Calculated properties

crystal; space group; case; measured; theory; remark; result
Pb2BiNbO6; P4/mmm; -; -; MACE-MPA-0 (machine-learned potential); -; atomic volume 15.7 A^3/atom
Ga2AlP3; #44; -; -; GGA-PBEsol; without LO-TO splitting; highest optical phonon frequency at Γ 434 cm⁻¹
VSi3; #223; -; -; r²SCAN; doubtful: it includes the strain energy of another functional's geometry; formation enthalpy 0.10 eV atom⁻¹
MnP-type FeAs; Pnma; at 20 GPa; FeAs (MnP type, Pnma) at ambient pressure: ordered moment = 0.5 μB (for Fe, double helix magnetic order); GGA-PBE; -; largest local magnetic moment (spin contribution) 0.782 Bohr magnetons
cesium lead triiodide; #221; -; -; GGA-PBEsol; -; "polycrystalline longitudinal sound velocity 2.361 km s⁻¹; transverse wave speed cT in a polycrystalline solid 1.238 km s⁻¹; elastic-constant Debye temperature TD 113.1 K"
Sn2Cd2Se3Te; #47; -; -; PET-OMat-S (machine-learned potential); without LO-TO splitting; highest optical phonon frequency at Γ 128 cm⁻¹
MoCo2Al; P4/mmm; -; -; PW91; -; atomic volume 12.6 A^3/atom
Co2AgCu; Cm; -; -; BLYP; -; net magnetic moment μ 0.77 μB per atom
Mo4Se3Te5; #6; -; -; PBE+D2; -; computed direct gap Eg,dir 0.835 eV
Ag2H6SeSO10; #1; -; -; r²SCAN; -; "lowest zone-center optical phonon frequency (negative if imaginary) 38.51 cm⁻¹; orientationally averaged electronic relative permittivity εr,∞ 2.676; directionally averaged long-wavelength refractive index 1.636"
Se; C2/m; -; Se (P21/c): volume = 29.25 Å³/atom (150 K, diffraction); r²SCAN; -; atomic volume 22.9 A^3/atom
Sn3C2Ge; #186; ε_biax = -0.75% in the (0001) plane; -; r²SCAN; -; atomic volume 19.6 A^3/atom